When diaspore (AlO(OH)) (Pnma) is calculated with r2SCAN, the isotropic shear modulus is 121 GPa, the isotropic Young's modulus is 289 GPa, the isotropic Poisson's ratio is 0.189, the elastic constant C11 is 343 GPa, the elastic constant C12 is 95.3 GPa and the elastic constant C13 is 70.8 GPa. Experiment gives it a shear modulus of 117.2 GPa (by Brillouin spectroscopy, on a single crystal).
We ran PBEsol on HgF2 (Fm-3m) and found that its volume is 14.2 Å³ per atom. As measured, it has a volume of 14.17 Å³/atom (diffraction).
When monoclinic AsK3Nb2Se11 (Cc, monoclinic) is calculated with MS2, the lattice constant a is 14.981 Å, the lattice constant b is 13.202 Å, the lattice constant c is 9.973 Å and the cell angle β is 99.53 degrees.
We ran B3LYP on RbBi2 (Fd-3m) and found that its lattice constant a is 9.835 Å. Experimentally, it has a = 9.609 Å (C15).
We ran AM05 on spinel CdIn2S4 and found that its lattice constant a is 10.869 Å. Experiment gives it a = 10.819 Å (spinel).
We ran optB86b-vdW on cubic perovskite KMnF3 (Pm-3m) and found that its volume is 14.8 Å³ per atom. Measurements on it find a volume of 14.70 Å³/atom (298 K, diffraction).
When sulvanite (Cu3S4V) is calculated with r2SCAN, the volume is 19.5 Å³ per atom. Experiment gives it a volume of 19.59 Å³/atom (diffraction).
When rock-salt RbF (Fm-3m) is calculated with HSEsol, the calculated band gap is 7.62 eV. Experiment gives it a band gap of 10.3 eV (NaCl structure).
When cubic Dy3Ga5O12 (Ia-3d, cubic) is calculated with B3LYP, the volume is 11.9 Å³ per atom. Experimentally, it has a volume of 11.65 Å³/atom (300 K, diffraction).
When CrB-type ScSi (Cmcm, orthorhombic) is calculated with revTPSS, the volume is 17.8 Å³ per atom.
When 2H-MoSe2 is calculated with rVV10, the volume is 21.4 Å³ per atom.
We ran RPBE on tetragonal B4Nd (P4/mbm, tetragonal) and found that its volume is 11.0 Å³ per atom. In experiments on B4Nd (P4/mbm), the volume is 10.56 Å³/atom (diffraction).
We ran HSEsol on Ag8GeS6 (Pna21) and found that its calculated band gap is 1.47 eV. Measurements on it find a band gap of 1.4 eV (single crystal).
We ran rev-vdW-DF2 on orthorhombic CeSi (Pnma, orthorhombic) and found that its energy of formation is -0.62 eV per atom.
We ran BLYP on chalcopyrite AgGaS2 (I-42d, tetragonal) and found that its volume is 23.6 Å³ per atom. Experimentally, it has a volume of 21.30 Å³/atom (diffraction).
When cubic Co3S4 (Fd-3m, cubic) is calculated with PET-OMATPES (a learned potential that was trained on r2SCAN), at its own relaxed structure and not DFT's, the volume is 14.0 Å³ per atom. In the lab, it shows a volume of 14.91 Å³/atom (diffraction).